Calculated properties

crystal; symmetry; case; expt.; functional; result
Mn2FeSbO6; P21/c; -; Mn2FeSbO6 (ilmenite-type, Fe/Sb disordered, R-3): saturation moment per atom 0.435 μB (ceramic, 10 K, SQUID magnetometry); r2SCAN; magnetic moment 0.50 μB/atom
GaTi3C2 MAX phase; -; double counting: fixed, bands: r2scan, kelvin: 600; -; r2SCAN+DMFT at 600 K with a fixed double counting, paramagnetic; "DMFT spectral gap in the paramagnetic state 0.0 eV; DFT+DMFT mass enhancement factor 1.10; Sommerfeld coefficient γ per formula unit from DMFT 4.4 mJ/(mol K²); maximum persistent local moment μ_loc (one Cartesian component, paramagnetic DMFT) 0.03 Bohr magnetons; maximum instantaneous local moment along a single axis (DMFT) 1.51 Bohr magnetons"
SnCdCs2Te4; I-42m, tetragonal; -; -; HSE06; calculated electronic band gap 1.60 eV
kesterite Cu2ZnGeS4; I-4; -; optical gap 1.85 eV (kesterite, powder, 298 K, direct-transition Tauc plot, synthesized with 5% sulfur excess, diffuse reflectance); HSE06; calculated smallest direct gap 1.95 eV
BaMg2N2; P-3m1; -; -; r2SCAN+rVV10; enthalpy of formation -0.80 eV atom⁻¹
montroydite (HgO); Pnma; -; -; AFQMC on cohesion (against r2SCAN); AFQMC correction to E_coh 0.02 eV atom⁻¹
enargite-type Cu3PS4; -; -; -; HSE06 with spin-orbit coupling; "offset of the lowest direct bandgap above the fundamental bandgap (HSE06 hybrid functional with spin–orbit interaction) 0.10 eV; HSE06 band gap reduction due to spin-orbit coupling 0.00 eV"
ZrMnSr2O6; I4/m, tetragonal; -; -; derived from the RPA on the spins' coupling (on r2SCAN+U's orbitals); EFM − E_AFM for the lowest antiparallel configuration (RPA) 13 meV per magnetic atom
Rb2Te2; P-62m; -; -; HSE06; calculated electronic band gap 1.20 eV
Sc2Th; R-3m, rhombohedral; -; -; r2SCAN; magnetic moment 0.00 μB/atom
Tl3S2; Pm; (20-1) surface; -; r2SCAN+rVV10; E_surf 0.33 J/m2
Co2YB2; I4/mmm, tetragonal; -; -; r2SCAN; "rigidity modulus 114 GPa; E-modulus 275 GPa"
Mo2Te3Se; P3m1, trigonal; -; -; r2SCAN+rVV10; "rigidity modulus 31 GPa; E-modulus 75 GPa"
SrBe2N2; I4/mcm; -; -; diffusion Monte Carlo on cohesion (with LDA's fixed nodes, against r2SCAN); change in cohesive energy on going from DFT to diffusion QMC -0.20 eV atom⁻¹
SrV2H6; P6/mmm; -; -; r2SCAN; incompressibility 53 GPa
ScMnBi2O6; C2/c, monoclinic; -; -; HSE06; "calculated smallest direct gap 3.46 eV; D_calc 7.79 g/cm3"